Compound  Symmetry  System  lab value  Method  Remark  Result
InGa5PSb5  Pmm2, orthorhombic  -  -  PET-OMat-S (machine-learned potential)  without LO-TO splitting  maximum zone-center phonon frequency (no LO-TO splitting) 285 cm^-1
ordered In0.25Al0.75Bi  P3m1, trigonal  -  -  rev-vdW-DF2  without LO-TO splitting  maximum zone-center phonon frequency (no LO-TO splitting) 276 cm^-1
wurtzite magnesium selenide  P6_3mc, hexagonal  (0001) biaxial strain, ε = +1%  -  DFT-PBEsol  -  low-frequency dielectric constant 7
Pt3Pd5  R-3m, rhombohedral  -  -  OFR2  -  electronic DOS in a window of about ±0.2 eV centered on the Fermi energy 1.995 states/eV per atom
ordered Ga0.75Al0.25As0.75Sb0.25  R3m, rhombohedral  -  -  GW (G0W0 from HSE06)  -  computed direct gap Eg,dir 1.147 eV
WMn2Pt  P4/mmm, tetragonal  -0.8% [110] uniaxial strain  -  PET-OMat-S (machine-learned potential)  -  lowest Γ-point phonon frequency excluding acoustic modes (imaginary reported as negative) 103.0 cm^-1
Sr2CaGaN3  P4/mmm  -  -  DFT-r2SCAN  -  density 4.215 g/cm^3; average nearest-neighbor distance ⟨dNN⟩ 2.161 Å; a-axis length 3.752 Å; lattice parameter c 9.150 Å; mean distance d_avg of the 2 nearest atoms from the Ga site 1.763 Å
gupeiite (triiron silicide)  -  -3.6% [110] uniaxial strain  unstrained Fe3Si (DO3, Fm-3m): ordered moment 2.2 μB (for Fe, Fe [B] site, 8 Fe neighbours)  r2SCAN+rVV10  -  electronic DOS in a window of about ±0.2 eV centered on the Fermi energy 0.685 states/eV per atom; mean Fermi speed 4.059 10⁵ m/s; spin polarization around the Fermi energy -40.17 %; maximum local spin moment 2.652 μB; strain energy Es 2.672 meV/atom; uniaxial stress σ (positive in tension) -2.007 GPa
Ca4AuCu  I422  +2% biaxial strain in the (001) plane, other dimensions held  -  DFT-r2SCAN  without LO-TO splitting  maximum zone-center phonon frequency (no LO-TO splitting) 184 cm^-1
CsBrF2  Pnnm, orthorhombic  at 8 GPa  -  DFT-r2SCAN  -  atomic volume 20 Å³ per atom
ordered AlP0.5As0.5  P-4m2, tetragonal  at 2 GPa  -  MS0  -  atomic volume 21 Å³ per atom
tetragonal barium metaplumbate  I4/mcm, tetragonal  (100) biaxial strain, ε = +1%  unstrained BaPbO3 (C2/m): volume 15.47 Å³/atom (diffraction)  MACE-MPA-0 (machine-learned potential)  -  atomic volume 17 Å³ per atom
SrZnPd4  Cmmm, orthorhombic  -  -  DFT-HSE06  -  bulk modulus B 100 GPa
LaCo2Ga2B  P4/mmm, tetragonal  under +3.38% shear between [100] and [001]  -  PBEsol+SOC  -  net spin moment 0.2 μ_B/atom
trigonal barium disilicide  -  under +5.4% shear between [0001] and [1-100]  -  DFT-HSE06  -  electronic DOS in a window of about ±0.2 eV centered on the Fermi energy 0.205 states/eV per atom; mean Fermi speed 6.231 10⁵ m/s; strain energy Es 11.78 meV/atom; shearing stress 2.696 GPa
LaNiAl4Ge2  R-3m  -1% biaxial strain in the (0001) plane  -  DFT-r2SCAN  -  lowest Γ-point phonon frequency excluding acoustic modes (imaginary reported as negative) 87.21 cm^-1
Mo2WRuCN  C2, monoclinic  -  -  DFT-PBEsol  -  atomic volume 12 Å³ per atom
Ag2CuSbTe4  I-42m, tetragonal  -  -  DFT-PBEsol  -  electronic DOS in a window of about ±0.2 eV centered on the Fermi energy 0.447 states/eV per atom; isotropic shear modulus μ (Hill approximation) 10.95 GPa; Young's modulus E in the Hill approximation 30.65 GPa; C11 61.63 GPa; C12 44.67 GPa; C13 45.92 GPa
SrRhSi3  I4mm, tetragonal  -  -  DFT-r2SCAN  -  formation enthalpy -0.6 eV/atom
ZrNbSe4  P2/m  -  -  vdW-DF-cx  -  lowest Γ-point phonon frequency excluding acoustic modes (imaginary reported as negative) 92.51 cm^-1
krypton (Kr)  P6_3/mmc, hexagonal  at 1 GPa  Kr (solid, Fm-3m) at ambient pressure: band gap 11.61 eV  ωB97X  -  computed energy band gap 13.0 eV
Ca2NiAuIn4  Amm2, orthorhombic  -  -  DFT-r2SCAN  -  atomic volume 23 Å³ per atom
Ir3Rh  P4/mmm  -  -  DFT-PBEsol  -  atomic volume 14 Å³ per atom
CoPdAgIn  Pmmm, orthorhombic  -  -  MACE-MPA-0 (machine-learned potential)  -  atomic volume 16 Å³ per atom